Simulation summary

Q: What does GGA-PBE give for Gd3Mg4Ag2 in P-6?
A: The maximum atomic magnetic moment μ_max is 7.10 μ_B, the spontaneous magnetization is 1.17 T, the magnitude of the spin polarisation of the Fermi-level density of states is 14 % and the lowest energy among non-FM spin configurations, referenced to FM is 5 meV per magnetic atom.

Task: estimate the r²SCAN result for perovskite KUO3.
Answer: maximum atomic magnetic moment μ_max 0.92 μ_B, spontaneous magnetization 0.00 T and lowest energy among non-FM spin configurations, referenced to FM -15 meV per magnetic atom
In the lab, KUO3 (Pm-3m) shows an ordered moment of 0.2 μB (for U, low-temperature neutron powder diffraction).

Task: estimate the r²SCAN result for NiCrSbO6 in C2/m (remark: the magnetic order is undecided).
Answer: maximum atomic magnetic moment μ_max 1.43 μ_B, spontaneous magnetization 0.38 T, magnitude of the spin polarisation of the Fermi-level density of states 100 % and lowest energy among non-FM spin configurations, referenced to FM 3.7 meV per magnetic atom

Task: estimate the r2SCAN+U result for FePt3O6 in Cmmm, orthorhombic.
Answer: maximum atomic magnetic moment μ_max 3.54 μ_B, spontaneous magnetization 0.00 T and lowest energy among non-FM spin configurations, referenced to FM -4 meV per magnetic atom